## L10 FePt
DFT-LDA results
V/N: 13.0 Å³ per atom
measured: volume = 13.80 Å³/atom (diffraction)

## lanthanum cobalt phosphide (LaCoP3) [C2/m, #12]
DFT (PBEsol) results
V/N: 20.3 Å³ per atom

## BaAl2SnO6 [I-42m]
rigid-ion Morse (force field) results
V/N: 10.9 Å³ per atom

## HfGeO4 [Pc, #7]
SevenNet-0+D3(BJ) (machine-learned potential) results
V/N: 10.5 Å³ per atom
measured: HfGeO4 (I41/a): volume = 10.34 Å³/atom (diffraction)

## barium rhodium silver arsenide (BaRhAgAs2) [I-4m2, #119], (001) biaxial strain, ε = -3%
DFT (PBEsol) results
V/N: 21.6 Å³ per atom

## Li4Cl3Br [C2/m, #12], (010) biaxial strain, ε = -1.2%
DFT (PBE) results
V/N: 17.7 Å³ per atom

## hafnium tungsten oxide (HfWO5) [Pm, #6], (100) biaxial strain, ε = +3%
MACE-MPA-0 (machine-learned potential) results
V/N: 15.2 Å³ per atom

## Rb2ClBr [P4/mmm, #123], (001) biaxial strain, ε = +1.5%
DFT (PBE) results
V/N: 35.4 Å³ per atom